Formula; Symmetry; Functional; Bulk modulus B_0 [GPa]; observed
tetragonal FrK2TaO4; I-42m; PET-MAD-S 1.6 (machine-learned potential); 37; -
rhombohedral NbGaF6; R-3; DFT-PBEsol; 2; -
rock-salt BaO; Fm-3m; DFT-r2SCAN; 76; bulk modulus 72 GPa (powder)
hexagonal TiMg2; P6/mmm; EAM (force field); 76; -
Hf3ZrO2S2; P3m1; DFT-PBEsol; 187; -
Hf2GaC; R3m; PET-OMAD-S (machine-learned potential); 130; -
rhombohedral LiNbSO6; R3; PET-OMat-S (machine-learned potential); 148; -
CaLa2Te3; P-3m1; DFT-PBEsol; 52; -